r2SCAN predicts that V₂MoAu (P4/mmm, no. 123) (constrained to the Ti₂MoAu lattice) has a mean nearest-neighbour distance of 2.719 Å and a mean V-site bond distance (CN = 14) of 2.949 Å. HSE06+BSE gives BaSrS₂O₈ (R3̄, no. 148) (pressurized to 5 GPa) a binding energy of the first direct exciton of 1.068 eV, a first bright exciton energy E_X of 7.218 eV and an index of refraction at 589 nm (excitons included) of 1.734. BEEF-vdW predicts that L10 CoPt (P4/mmm) (+2.4% uniaxial strain along [110]) has a DOS within ~0.2 eV of E_F of 1.164 states/eV per atom, a mean Fermi speed of 3.606 10⁵ m/s, a near-E_F spin polarization of -67.26 %, a maximum site-projected spin moment of 1.948 μB, an E_strain of 4.159 meV per atom and a uniaxial stress (+ tensile, − compressive) of 4.104 GPa. As measured, CoPt (P4/mmm) has an ordered moment of 1.7 μB (for Co, on a powder). HSE06 gives Ga2Al2As3Sb (Cmm2) (+3% uniaxial strain along [010]) a longest Sb–neighbour distance in the first coordination sphere of 2.628 Å and a mean lateral strain ε_lat of -0.704 %.